First-principles data

## cubic PtN2 [Pa-3]
PET-MAD-S 1.6 (machine-learned potential) results
volume: 9.4 Å³ per atom

## orthorhombic CuLi4NCl2 [Immm]
MACE-MPA-0+D3(BJ) (machine-learned potential) results
volume: 15.0 Å³ per atom

## tetragonal GaPd2Mg [P4/mmm]
DFT-r2SCAN results
remark: doubtful: it relaxed to a cell whose proportions differ from the given one's by over 8%
volume: 14.9 Å³ per atom

## orthorhombic SiGe [Imm2]
DFT-PBEsol results
volume: 21.3 Å³ per atom

## rhombohedral KRbSe6At2 [R3]
DFT-r2SCAN results
volume: 46.3 Å³ per atom

## cubic Al3Ti, +1% uniaxial strain along [110]
MEAM (force field) results
volume: 16.5 Å³ per atom

## rhombohedral CdMg3TeS3 [R3m], -0.5% uniaxial strain along [11-20]
DFT (LDA) results
volume: 25.2 Å³ per atom

## ScTiGe [P4/nmm]
r2SCAN+SOC results
volume: 18.5 Å³ per atom

## orthorhombic SnCuAu [Imm2]
DFT (LDA) results
remark: doubtful: it relaxed to a cell whose proportions differ from the given one's by over 8%
volume: 18.1 Å³ per atom

## cubic ReSi [P2_13]
DFT-PBEsol results
volume: 13.5 Å³ per atom
expt.: volume = 13.61 Å³/atom (diffraction)

## tetragonal Cd2TaTi [P4/mmm]
MACE-MPA-0 (machine-learned potential) results
volume: 18.7 Å³ per atom

## trigonal Ga2Pd2ScY [P-3m1]
PET-OMAD-S (machine-learned potential) results
volume: 18.1 Å³ per atom